First-principles data

DFT (r2SCAN) predicts that Ga₂GeSe [I4̄2d] has a r2SCAN-calculated ε_inf of 12.28.
HSEsol gives MgSe₃Zn₂ [Cmc2₁] (remark: without LO-TO splitting) a highest-frequency Γ mode without LO–TO splitting of 286 cm^-1.
r2SCAN+DMFT at 600 K with no U on the anions gives Ca₂O₄Pd [I4/mmm] a ∫σ_DMFT(ω)dω/∫σ_band(ω)dω for ħω below 0.5 eV of 82 %, a daylight transmittance at a film thickness of 10 nm from dynamical mean-field theory of 73.6 %, a DMFT solar absorptance of a flat metal surface of 71 %, an α_DMFT(λ = 633 nm) of 21.2 per μm, a DMFT reflectance at 633 nm of 30 % and an E_g from paramagnetic DMFT optics of 0.0 eV.
DFT (r2SCAN) gives the (113) Al₂Cu₅Pd surface [P4̄m2] an electron work function of 4.67 eV.
HSE06 with spin-orbit coupling where it matters, at 300 K gives AgIn₂PSe₂ [I4̄m2] a density of states effective mass for electrons m_de with the HSE06 hybrid functional of 0.09 m₀.
DFT (r2SCAN) predicts that chalcopyrite As₂GeMg (temperature: 900, carriers: electrons, doping: 19) has a Fröhlich scattering rate for electrons in the pristine material at 900 K of 54.3 per ps, a deformation potential Ξ of the conduction band of 5.6 eV and an ε_∞ (AMSET input) of 9.9.
DFT (r2SCAN) gives N₂Sc₃ [R3̄m] a G of 59 GPa and an E-modulus of 152 GPa.
DFT (r2SCAN) gives Th5C [R-3m] a resistivity ρ at 300 K of 39.1 μΩ·cm.
DFT (r2SCAN) predicts that GeLa₂Pt [Amm2] has a K_0 of 74 GPa.
r2SCAN+U gives CuFeO₃ [C2/m] a cell volume per atom of 10.3 Å3/atom.
DFT (r2SCAN) gives Ca₂O₈Pb₃ [C2/m] a crystal density of 6.95 g/cm^3, an E_hull (compound itself excluded from the hull) of 19 meV atom⁻¹ and a cohesive energy of 4.43 eV per atom.
DFT (r2SCAN) predicts that the (11-26) surface of YIr3 [R-3m] has an electron work function of 4.35 eV.
hybrid DFT (HSE06) gives Cu₃Mg₂O₆Sb [R3̄c] a calculated direct band gap of 2.53 eV, a crystal density of 5.30 g/cm^3 and an E_hull (compound itself excluded from the hull) of -46 meV atom⁻¹.
hybrid DFT (HSE06) gives In2Te2S [Cc] (temperature: 300) a largest eigenvalue of the κ_l tensor at 300 K (HSE06 + BTE) of 3.17 W/(m·K), a mean phonon thermal conductivity κ_ph at 300 K for isotopically pure material (Boltzmann transport, HSE06) of 2.41 W/(m·K), a relative weight of the four-phonon channel in the scattering of phonons that carry heat, from HSE06-based Boltzmann transport at 300 K of 18.9 %, a phonon MFP at 50% of cumulative κ_L at 300 K from the HSE06 Boltzmann transport equation of 71.0 nm, a κ_ph(300 K) along a from HSE06 Boltzmann transport calculations of 2.50 W/(m·K) and a κ_L along b at 300 K (BTE, HSE06) of 1.99 W/(m·K).
DFT (r2SCAN) gives rock-salt LuS a cell volume per atom of 19.3 Å3/atom. Experiment gives it a volume of 19.12 Å³/atom (diffraction).
r2SCAN+rVV10 predicts that AlSSbZn [R3m] has a calculated direct band gap of 0.20 eV.
r2SCAN+rVV10 predicts that Zr2(PO4)2(SO4) [Pc] has a calculated bandgap of 5.10 eV.
r2SCAN+U predicts that F₄NiSn [P1̄] has a G of 32 GPa and an E-modulus of 74 GPa.
hybrid DFT (HSE06) gives As₄BeSn₂Zn [I4̄] a calculated bandgap of 1.16 eV.
DFT (r2SCAN) gives AlGa₃Sr₂ [P6̄m2] a G of 35 GPa and an E-modulus of 84 GPa.
DFT (r2SCAN) predicts that the (011̄8) C₃Ga₂Ta₅ surface [R3̄m] has an electron work function of 3.87 eV.
r2SCANh predicts that LaPaS₄ [R3̄m] has a high-frequency dielectric constant of 7.96, a frequency of the lowest Γ-point optical mode of 74 cm^-1 and a max. Gamma-point phonon frequency (incl. LO/TO splitting) of 344 cm^-1.
r2SCAN+rVV10 gives the (100) PbCl2-type S₂Th surface [Pnma] a surface energy of 0.86 J/m².
DFT (r2SCAN) predicts that MgP2O6 [C2/c] has a cell volume per atom of 11.3 Å3/atom.
DFT (r2SCAN) gives C₃Cr₂Hf₂ [C2/m] (spin-unpolarized) a cell volume per atom of 11.6 Å3/atom.
hybrid DFT (HSE06) predicts that Al₂K₂O₇Sb₂ [P3̄m1] has a calculated direct band gap of 4.82 eV, a calculated electronic band gap E_g with SOC included of 4.59 eV, a crystal density of 3.57 g/cm^3 and an E_hull (compound itself excluded from the hull) of -50 meV atom⁻¹.
r2SCAN+rVV10 predicts that AgGaS₄Zn₂ [I4̄2m] has a crystal density of 4.48 g/cm^3, an E_hull (compound itself excluded from the hull) of 9 meV atom⁻¹ and a cohesive energy of 3.52 eV per atom.
DFT (PBEsol) gives LuGe2 [Cmcm] a calculated bandgap of 0.00 eV. As measured, it has a band gap of 0 eV (ZrSi2 type, a metal, no gap).
hybrid DFT (HSE06) gives In3AlO6 [Ia-3] a calculated direct band gap of 3.28 eV, a crystal density of 6.54 g/cm^3 and an E_hull (compound itself excluded from the hull) of 71 meV atom⁻¹.
DFT (r2SCAN) gives N₅Zr₈ [P4̄m2] a width of the spectral range with hyperbolic behavior of 0.00 eV, a metric chroma (C*) of 5, a perceptual lightness L* of 78, an a* (redness/greenness) of -1, a CIE b* of 5 and a smallest eigenvalue of the plasma frequency tensor of 2.81 eV.
DFT (r2SCAN) predicts that InNbO₄ [P2/c] has an a-axis lattice thermal conductivity at 300 K (r2SCAN, phonon BTE) of 10.18 W/(m·K), a κ_L along b at 300 K (r2SCAN, phonon BTE) of 6.83 W/(m·K), a κ_L along c at 300 K (r2SCAN-BTE) of 12.28 W/(m·K), a phonon MFP at 50% of cumulative κ_L at 300 K from the Boltzmann transport equation with r2SCAN of 37.4 nm, a directionally averaged lattice thermal conductivity κ_l at 300 K for a monoisotopic composition (Peierls–Boltzmann equation, r2SCAN) of 9.78 W/(m·K) and a fractional four-phonon contribution to the inverse lifetime of heat-carrying phonons at 300 K from Boltzmann transport theory at the r2SCAN level of 4.2 %.
HSEsol gives NiAs-type MgTe [P6₃/mmc] a formation energy per atom of -1.01 eV per atom. In experiments on MgTe (wurtzite, P63mc), the formation enthalpy is -209.2 kJ/mol (298 K).